DFT results

Q: What does HSE give for SnGe3 in P-4m2?
A: The DOS within ~0.2 eV of E_F is 0.015 states/eV per atom.

Q: What does HSE give for NaTlO2 in R3m?
A: The theoretical bandgap energy is 1.8 eV.

Q: What does HISS give for InHf3N in Pm-3m?
A: The single-crystal elastic constant C11 is 108.8 GPa, the single-crystal elastic constant C12 is 185.8 GPa and the single-crystal elastic constant C44 is 20.46 GPa.

As measured, BeO (P63mc) has a volume of 6.90 Å³/atom (diffraction).
Q: What does vdW-DF3-opt1 give for BeO in F-43m?
A: The volume is 7 Å³/atom.

In the lab, AlLiGe (F-43m) shows a volume of 17.81 Å³/atom (293 K, diffraction).
Q: What does DFT-LDA give for half-Heusler AlLiGe?
A: The volume is 17 Å³/atom.

Q: What does HSE give for Cd2ZnMg2S5 in Imm2?
A: The theoretical bandgap energy is 3.0 eV.

Task: estimate the DFT-LDA result for InGeTe2 in R-3m (+0.5% uniaxial strain along [1-100]).
Answer: DOS within ~0.2 eV of E_F 0.407 states/eV per atom, average v_F 7.690 10⁵ m/s, strain energy 0.116 meV/atom and longitudinal stress in uniaxial tension (+) or compression (−) 0.258 GPa

Task: estimate the HSE result for SnTiZr in P4/nmm.
Answer: theoretical bandgap energy 0.0 eV

Q: What does PET-MAD-S 1.6 (machine-learned potential) give for Sn2InPtBa in Imm2?
A: The ΔH_f is -0.8 eV/atom.

Q: What does DFT-LDA give for Sn3CdCaO8 in Cm (remark: doubtful)?
A: The direction-averaged hole mass m_h (harmonic mean) is 3.927 m_e.

Q: What does SG4 give for Ga3Ca3Ge2SbO14 in P321 (keeping the Sr3Ga3Ge2SbO14 lattice)?
A: The theoretical bandgap energy is 2.9 eV.

Q: What does GGA-PBEsol give for SbInTe3 in P21/m?
A: The ΔH_f is -0.2 eV/atom.